Within r2SCAN, of the electrons alone, at long wavelengths, galena (lead(II) sulfide) [Fm-3m, #225] is found to have an optical anisotropy Δn of 0.000 and a refr. index of 3.789. Measurements on PbS (Fm-3m) find a refractive index of 3.91 (average index).
CsSbF6 [R-3] was studied in r2SCAN, of the electrons alone, at long wavelengths, where its optical anisotropy Δn equals 0.013 and its refr. index equals 1.449. Experiment gives CsSbF6 (R-3) a refractive index of 1.406 (powder, at 589 nm, along c, grain immersion in white light).
lead(II) chloride [P-3m1, #164] was studied in r2SCAN, of the electrons alone, at long wavelengths, where its optical anisotropy Δn equals 0.302 and its refr. index equals 1.965. Experimentally, PbCl2 (cotunnite, Pnma) has a refractive index of 2.199 (at 589 nm).
Within HSE06, of the electrons alone, at long wavelengths, cubic BaZrO3 [Pm-3m] is found to have an optical anisotropy Δn of 0.000 and a refr. index of 2.060.